{"formula": "PbHfO₃ (lead hafnate)", "sg": "Ima2", "measured": "PbHfO3 (Pbam): volume 13.97 Å³/atom (diffraction)", "xc": "DFT (LDA)", "mean atomic volume [Å^3/atom]": 14.6}
{"formula": "FeCo2Pd2", "sg": "P-1", "xc": "PET-OMat-S (machine-learned potential)", "mean atomic volume [Å^3/atom]": 13.0}
{"formula": "Ca₂Sr₅", "sg": "C2/c", "xc": "DFT-PBEsol", "mean atomic volume [Å^3/atom]": 48.9}
{"formula": "Hg₃Se₂Te", "sg": "P31m", "xc": "DFT-PBEsol", "mean atomic volume [Å^3/atom]": 30.8}
{"formula": "PdSiGe₂P₂", "sg": "P1", "xc": "BEEF-vdW", "mean atomic volume [Å^3/atom]": 18.9}
{"formula": "BaY2S3", "sg": "C2/m", "xc": "SevenNet-l3i5 (machine-learned potential)", "mean atomic volume [Å^3/atom]": 24.4}
{"formula": "Cs₂CeCl₆ (cesium hexachlorocerate(IV))", "sg": "Fm3̄m", "measured": "Cs2CeCl6 (P-3m1): volume 32.48 Å³/atom (diffraction)", "xc": "r2SCAN+D4", "mean atomic volume [Å^3/atom]": 33.2}
{"formula": "AlMn₂", "sg": "I4/mmm", "xc": "DFT (r2SCAN)", "mean atomic volume [Å^3/atom]": 11.3}
{"formula": "WTe₃O₁₂", "sg": "R3̄", "xc": "DFT (r2SCAN)", "mean atomic volume [Å^3/atom]": 11.8}
{"formula": "Mo₂As₃", "sg": "C2/m", "xc": "PET-OMAD-S (machine-learned potential)", "mean atomic volume [Å^3/atom]": 16.9}
{"formula": "Al₈Pt₂Rh₃Ir₃", "sg": "Fmm2", "xc": "DFT-PBEsol", "mean atomic volume [Å^3/atom]": 13.5}
{"formula": "BaPbTa15O32", "sg": "R3", "xc": "HSEsol", "mean atomic volume [Å^3/atom]": 12.5}